Within PBEsol, Cr2RuIr5 (I4/mmm) is found to have a V/N of 13.4 Å³ per atom.
Cu2SnS3 (Cc) (at 3 GPa) was studied in HSE06, where its V/N equals 19.5 Å³ per atom. Experimentally, Cu2SnS3 (Cc) at ambient pressure has a volume of 20.06 Å³/atom (293 K, diffraction).
CsNaTiO3 (Cmcm) was studied in PBEsol, where its V/N equals 15.6 Å³ per atom.
ordered Zr0.25Ti0.75Si (Cm) was studied in HSE06, where its V/N equals 15.4 Å³ per atom.
Nb (Fddd) (+0.75% biaxial strain in the (010) plane) was studied in LDA, where its V/N equals 17.5 Å³ per atom. As measured, unstrained Nb (Im-3m) has a volume of 18.07 Å³/atom (diffraction).
Within PBEsol, IrCuAl2 (P4/mmm) is found to have a V/N of 13.1 Å³ per atom.
Within PBEsol, Ag2InAlS2Se2 (C2) is found to have a V/N of 23.8 Å³ per atom.
H5NCl2 (Imm2) (at 8 GPa) was studied in PBEsol+D3(BJ), where its V/N equals 10.2 Å³ per atom.